In2TeS (Fmmm), +0.8% uniaxial strain along [001] / PBEsol / V/N: 27.9 Å³ per atom
orthorhombic CoNiGeSi (Pmm2, No. 25), -1% (100) biaxial strain / r2SCAN (remark: doubtful: the average over energy may be far from the value at the Fermi level itself, and can even change the other way) / density of states N(E) averaged over approximately EF ± 0.2 eV: 0.517 states/eV per atom
trigonal B3AlIn2N6 (P31m, No. 157) / r2SCAN (remark: without LO-TO splitting) / highest-frequency Γ mode without LO–TO splitting: 1105 1/cm
YScGaN3 (P3m1) / LDA / ΔEf: -1.51 eV per atom
orthorhombic Sc2GeSi (Amm2, No. 38) / PBEsol / density of states N(E) averaged over approximately EF ± 0.2 eV: 0.502 states/eV per atom / Fermi-surface average of vF: 4.443 10⁵ m/s
rhombohedral NiCu4 (R-3m, No. 166), uniaxially strained by -1.2% along [0001] / PET-OMat-S (machine-learned potential) / total energy per atom referenced to zero strain: 1.199 meV/atom / uniaxial tensile stress (negative in compression): -2.770 GPa
orthorhombic GeSi5 (Imm2, No. 44), uniaxially strained by +2% along [001] / Tersoff (force field) / wavenumber of the lowest-lying optical phonon at the Brillouin zone centre (negative if imaginary): 170.0 1/cm
monoclinic RhIr3O8 (P2/m, No. 10) / MACE-MPA-0 (machine-learned potential) / Hill shear modulus: 76.39 GPa / aggregate Young's modulus Y (VRH): 206.9 GPa
orthorhombic CoNi2As3 (Cmc2_1, No. 36) / PBE / unit-cell parameter a: 10.85 Å / unit-cell parameter b: 6.155 Å / c: 5.086 Å
tetragonal Pb3ZrHf2O9 (P4/mmm, No. 123) / rSCAN / V/N: 14.0 Å³ per atom
InGaAl2N4 (P-42m), -0.5% biaxial strain in the (001) plane / PBEsol / unit-cell parameter a: 4.539 Å / c: 4.573 Å / calculated density: 5.192 g cm⁻³ / mean nearest-neighbour distance: 1.942 Å / minimum first-shell distance around Al: 1.909 Å / maximum first-shell bond length around aluminum: 1.909 Å
CoNi3Al4 (R3) / BLYP / V/N: 12.7 Å³ per atom
tetragonal Mn3Co3In2 (P-4m2, No. 115) / PET-OMat-S (machine-learned potential) / Hill shear modulus: 35.80 GPa / aggregate Young's modulus Y (VRH): 96.76 GPa / C11: 121.1 GPa / C12: 106.9 GPa / C13: 97.38 GPa / C33: 132.2 GPa
monoclinic Cu3Al5 (Pm, No. 6), uniaxially strained by +2% along [100] / MACE-MPA-0 (machine-learned potential) / V/N: 14.4 Å³ per atom
Ba3PBi (P-6m2) / PET-OMat-S (machine-learned potential) / C11: 26.84 GPa / C12: 26.86 GPa / C13: 9.39 GPa / C33: 44.71 GPa / C44: 5.73 GPa
cubic strontium diiodide (SrI2) (Fm-3m, No. 225), +3% (001) biaxial strain / HSE06@PBE / theoretical Eg^dir: 3.925 eV
rhombohedral Li2TaNbO6 (R3, No. 146), uniaxially strained by +2.4% along [1-100] / PET-OMAD-S (machine-learned potential) / total energy per atom referenced to zero strain: 3.199 meV/atom / uniaxial tensile stress (negative in compression): 4.007 GPa
CoNi (P63/mmc) / BLYP / ΔEf: 0.00 eV per atom
cubic Sc11Mn3Os (Fm-3m, No. 225) / PBE / unit-cell parameter a: 13.49 Å
monoclinic TaNbSe3 (P2_1/m, No. 11), uniaxially strained by -3% along [010] / PBE / V/N: 20.2 Å³ per atom
monoclinic Ru2GeSi (P2_1, No. 4), +1% (001) biaxial strain / PBEsol / total energy per atom referenced to zero strain: 2.265 meV/atom / average of the two in-plane principal stresses (tension taken as positive): 2.675 GPa
tetragonal GeSi3 (P-4m2, No. 115), -1.5% (001) biaxial strain / GW (G0W0@PBE) / theoretical Eg^dir: 1.188 eV
NbMoO4, 2D slab, biaxially strained in plane by +3.6% / PBEsol / work function: 7.25 eV
TiO2 (P63/mmc) / PBE / V/N: 24.7 Å³ per atom; vs lab value: TiO2 (P42/mnm): volume 10.41 Å³/atom (diffraction)
orthorhombic La2PdNiGa4 (Amm2, No. 38), uniaxially strained by +0.5% along [010] / revPBE / V/N: 21.6 Å³ per atom
monoclinic CuAsCl4 (C2/m, No. 12) / PBE+D3(BJ) / ΔEf: -0.56 eV per atom
delta3-molybdenum mononitride / revPBE / density of states N(E) averaged over approximately EF ± 0.4 eV: 0.404 states/eV per atom
rhombohedral SnSi3 (R3m, No. 160), (0001) biaxial strain, ε∥ = +1.5%, ε⊥ = 0 / HSE06 / theoretical band gap: 0.51 eV
trigonal SiSSe (P3m1, No. 156) / optB88-vdW / V/N: 20.4 Å³ per atom
trigonal YSc2Ga3N6 (P3m1, No. 156) / PBEsol / unit-cell parameter a: 3.152 Å / c: 15.09 Å / calculated density: 6.041 g cm⁻³ / mean nearest-neighbour distance: 2.191 Å
monoclinic Ga8P5As3 (Pm, No. 6), +1.5% (100) biaxial strain / HSE06@PBE / theoretical band gap: 1.51 eV
monoclinic HfNbSe4 (P2/m, No. 10) / r²SCAN+D3(BJ) / V/N: 23.3 Å³ per atom